Cu3Ga5Ru (I-4m2)
functional: optB88-vdW
remark: doubtful: it includes the strain energy of another functional's geometry
E_f: 0.11 eV atom⁻¹

CoF6Pt (R-3)
functional: PBEsol
ρ: 6.241 g cm⁻³
a: 4.993 angstrom
lattice constant c: 13.61 angstrom
Co-site bond length averaged over the 6 nearest neighbours: 1.971 angstrom
experiment: density = 6.09 g/cm³ (LiSbF6 type, powder), a = 5, c = 13.81 Å

Ga2Y3Zn (I4/mmm), ordered, space group I4/mmm, 56% unlike pairs
functional: PBEsol
E_f: -0.57 eV atom⁻¹

Rb2Sb2TeSe3 (P1)
functional: PBEsol
electron band mass: 0.40 m_0

BaBiNaO6Ti (F-43m), (001) plane strained biaxially by +0.5%
functional: DD-RSH-CAM
computed direct band gap: 3.099 eV

AgCoNi5 (R3m), with the lattice vectors of CoAgCu5
functional: PBEsol
DOS near EF (about ±0.2 eV): 1.436 states/eV per atom
spin polarization P close to the Fermi level: -74.71 %
largest local spin magnetic moment μ_spin: 1.805 Bohr magnetons

A15 PtV3, (001) plane strained biaxially by +2%
functional: PBEsol
DOS near EF (about ±0.2 eV): 1.454 states/eV per atom
energy relative to the unstrained structure: 14.91 meV/atom
direction-averaged in-plane stress σip (positive for tension): 8.770 GPa

HgS7Zn6 (R3m)
functional: PET-OMat-S (machine-learned potential)
E_f: -0.70 eV atom⁻¹

AgOScSe (P4/nmm)
functional: PBEsol
V/N: 16.1 Å³/atom

AlCoS7Y3 (P6_3)
functional: r2SCAN
largest local spin magnetic moment μ_spin: 1.862 Bohr magnetons

NbPt3 (Pm-3m), with the lattice vectors of NbIr3
functional: PBEsol+D3(BJ)
DOS near EF (about ±0.2 eV): 1.213 states/eV per atom
average Fermi velocity: 2.814 10⁵ m/s
Hill-averaged shear modulus GH: 126.9 GPa
Young's modulus (Voigt–Reuss–Hill average): 342.8 GPa
elastic stiffness constant C11: 514.8 GPa
elastic stiffness constant C12: 316.2 GPa

MoN (Pnma)
functional: r2SCAN
DOS near EF (about ±0.4 eV): 0.383 states/eV per atom

AgBaPS4 (I-4)
functional: HSE06+BSE
exciton binding energy (lowest direct state): 0.713 eV
spectral position of the lowest-energy bright exciton: 3.017 eV
reflectivity at 589 nm: 15.84 %
n at 589 nm: 2.322

L12 FeNi3
functional: PBEsol
V/N: 10.6 Å³/atom
experiment: volume = 11.14 Å³/atom (diffraction)

AuCrS2 (P2/c)
functional: PBEsol
remark: not the ground state
bulk modulus B: 91 GPa

Br5K2STa (I4mm)
functional: evGW@r2SCAN
computed direct band gap: 4.633 eV